formula; space group; case; experiment; method; cell volume per atom [Å^3/atom]
rutile germanium dioxide; P42/mnm, tetragonal; -; volume = 9.21 Å³/atom (diffraction); r2SCAN meta-GGA; 9.3
indium monotelluride; P-6m2, hexagonal; -0.75% biaxial strain in the (0001) plane; unstrained InTe (Fm-3m): volume = 29.22 Å³/atom (diffraction); PET-OMat-S+D3(BJ) (machine-learned potential); 34.9
β-mercury sulfide; -; -; volume = 25.05 Å³/atom (diffraction); r2SCAN+D3(BJ); 25.8
SnZrSr2O6; Amm2, orthorhombic; -; -; MACE-MPA-0 (machine-learned potential); 14.3
cooperite (platinum(II) sulfide); -; +0.75% biaxial strain in the (001) plane; unstrained PtS (P42/mmc): volume = 18.36 Å³/atom (diffraction); PET-MAD-S 1.6 (machine-learned potential); 18.8
GaBNAs; P-6m2; -1% uniaxial strain along [11-20]; -; PET-OMAD-S+D3(BJ) (machine-learned potential); 15.2
Pb4Au; Ccce, orthorhombic; -; -; EAM (force field); 29.8
GeBi2S2Te2; I-4m2; -; -; GGA-PBE; 28.7
CuSnZn2O4; C2/m; -0.75% biaxial strain in the (001) plane; -; GGA-PBE; 13.2
Ni3PtGeSi3; Pm, monoclinic; -; -; GGA-PBE; 13.4
HfTiCN; P4/mmm, tetragonal; +0.8% uniaxial strain along [001]; -; PET-OMAD-S (machine-learned potential); 10.9
TaNb2GeO8; Pmm2, orthorhombic; -; -; GGA-PBEsol; 10.5
magnesium sulfide; P63mc, hexagonal; -1.2% biaxial strain in the (0001) plane; unstrained MgS (Fm-3m): volume = 17.61 Å³/atom (diffraction); DFT-LDA; 21.7
AlGa2NP2; P3m1, trigonal; -; -; GGA-PBEsol; 17.2
TiZrBa2O6; P4/mmm, tetragonal; -0.8% uniaxial strain along [001]; -; GGA-PBE; 14.0
NiPdPtFe; Pmmm, orthorhombic; +2.4% biaxial strain in the (100) plane; -; GGA-PBEsol; 13.3
Ca3SiTe; P-6m2, hexagonal; -; -; r2SCAN meta-GGA; 30.3
NiSnPF; P4/mmm, tetragonal; at 8 GPa; -; PET-OMat-S (machine-learned potential); 15.7
InTiScC; P-6m2, hexagonal; -; -; GGA-PBE; 16.7
Pb6S3SeTe2; C2/m; -0.8% uniaxial strain along [100]; -; GGA-PBE; 30.1
GeSb2Se2Te2; Imm2, orthorhombic; -; -; GGA-PBEsol; 28.5
alpha-lithium nitride; -; +2% biaxial strain in the (0001) plane; unstrained Li3N (P6/mmm): volume = 11.36 Å³/atom (diffraction); r2SCAN meta-GGA; 11.3
Mn3Ga; Pm-3m; -; -; MACE-MPA-0 (machine-learned potential); 12.8
PtRb2S2; Immm, orthorhombic; -3.6% uniaxial strain along [100]; unstrained PtRb2S2 (Immm): volume = 26.33 Å³/atom (diffraction); GGA-PBE; 26.8
LuScO3; P3m1, trigonal; +3.6% biaxial strain in the (0001) plane; -; GGA-PBEsol; 12.0
3R-WS2; R3m; -; volume = 17.74 Å³/atom (diffraction); PET-OMAD-S+D3(BJ) (machine-learned potential); 16.5
MgSrS2; R-3m, rhombohedral; -; -; PW91; 22.5
BiTiLa2O6; P4/mmm, tetragonal; -; -; SevenNet-l3i5 (machine-learned potential); 15.2
GeZrO3; Amm2, orthorhombic; at 1.5 GPa; -; GGA-PBEsol; 13.7
PtNiTe2; P-3m1, trigonal; -; -; GGA-PBE; 20.4
Cr2Pb3Ge4O14; P1, triclinic; -; -; PBE+U; 14.4
LaBiO3; R3c, rhombohedral; at 5 GPa; -; GGA-PBEsol; 15.5